First-principles data

- CaPb3S4 (Pm-3m, cubic): HSE06@PBE computed band gap 0.6 eV
- HfTiO4 (I41/amd), on the lattice of HfSiO4: optB86b-vdW computed band gap 4.0 eV [experimental value: HfTiO4 (orthorhombic, Pbcn): optical gap = 3.42 eV (film, as deposited, indirect allowed transition, XPS Hf:Ti 0.48:0.52, optical absorption)]
- Ca2MoWO8 (I-4, tetragonal): DFT-PBE computed band gap 3.6 eV
- orthorhombic silicon(IV) sulfide, under uniaxial strain of +3.6% in the [100] direction: HSEsol computed band gap 3.7 eV
- rock-salt titanium mononitride, at 10 GPa: vdW-DF-cx computed band gap 0.0 eV [experimental value: TiN (rock-salt (B1), Fm-3m) at ambient pressure: band gap = 0 eV (a metal, no gap)]
- ordered Sc0.5Ga0.5N (P3m1, trigonal), lattice fixed to that of ScInN2: DFT-HSE06 computed band gap 2.5 eV
- Pt2CuAl (P3m1, trigonal): DFT-PBEsol computed band gap 0.0 eV
- chalcopyrite-type LiPN2, at 15 GPa: DFT-r2SCAN computed band gap 4.2 eV
- zinc germanium dinitride (R-3m, rhombohedral): PBE0@PBE computed band gap 2.6 eV [experimental value: ZnGeN2 (Pna21): band gap = 3.4 eV (photoluminescence)]
- MgZn2O3 (I-4m2, tetragonal), biaxial ε∥ = -1%, (100) plane: HSE06@PBE computed band gap 3.3 eV [experimental value: MgZn2O3 (alloy, P63mc): band gap = 3.99 eV (film, optical transmission)]
- wurtzite boron monoarsenide: revPBE+D3(BJ) computed band gap 1.1 eV [experimental value: BAs (zincblende, F-43m): band gap = 1.83 eV (single crystal, UV-Vis transmission)]
- α-beryllium sulphate: GW (G0W0@PBE) computed band gap 10.3 eV
- cadmium metaarsenate (P-31m, trigonal), at 6 GPa: DFT (LDA) computed band gap 2.1 eV
- ordered ZnS0.5Se0.5 (P-4m2, tetragonal), biaxial ε∥ = +3%, (001) plane: GW (G0W0@PBE) computed band gap 2.5 eV
- AgSb (P3m1, trigonal): DFT-PBE computed band gap 0.0 eV
- cadmium dolomite (CdMgC2O6): PBE0@PBE computed band gap 6.5 eV
- ordered Mg0.5Cd0.5Se (R3m, rhombohedral), lattice fixed to that of MgZnSe2: HSE06@PBE computed band gap 2.5 eV
- rock-salt rubidium fluoride: DFT-PBE computed band gap 5.5 eV [experimental value: band gap = 10.3 eV]
- ordered In0.5Sc0.5N (R3m, rhombohedral), lattice fixed to that of InAlN2: DFT-PBEsol computed band gap 1.7 eV
- NaCl-type strontium sulphide: PBE0@PBE computed band gap 4.2 eV [experimental value: band gap = 4.3 eV (face-centred cubic)]
- CsAu3S2 (P-3m1): PBE0 computed band gap 3.3 eV
- Ba2SO (P4/mmm): HSE06@PBE computed band gap 2.9 eV
- zinc-blende GaP (F-43m): DFT-HSE06 computed band gap 2.3 eV [experimental value: band gap = 2.27 eV (zincblende, 300 K)]
- BaMg2Sb2 (P-3m1, trigonal): PBE0@PBE computed band gap 2.0 eV
- epsilon-Ti2N (P42/mnm), +2.4% uniaxial strain along [110]: DFT (LDA) computed band gap 0.0 eV
- rock-salt tin monoarsenide (Fm-3m, cubic): WC computed band gap 0.0 eV
- W2VN3 (P-6m2, hexagonal), lattice fixed to that of Nb2VN3: DFT-r2SCAN computed band gap 0.0 eV
- fluorite-type strontium dichloride, at 1.5 GPa: DFT (LDA) computed band gap 5.1 eV [experimental value: SrCl2 (Fm-3m) at ambient pressure: band gap = 7.5 eV (Cl K and L2)]
- cuprite dicopper oxide, biaxial ε∥ = +1%, (001) plane: GW (G0W0@PBE) computed band gap 1.1 eV [experimental value: unstrained Cu2O (cuprite, Pn-3m): band gap = 2.17 eV]
- rock-salt rubidium chloride: PBE0@PBE computed band gap 7.1 eV [experimental value: band gap = 8.2 eV (NaCl type)]
- C15 CaAl2 (Fd-3m, cubic): DFT (LDA) computed band gap 0.0 eV
- B32 NaIn, biaxial ε∥ = +2.4%, (001) plane: DFT-r2SCAN computed band gap 0.0 eV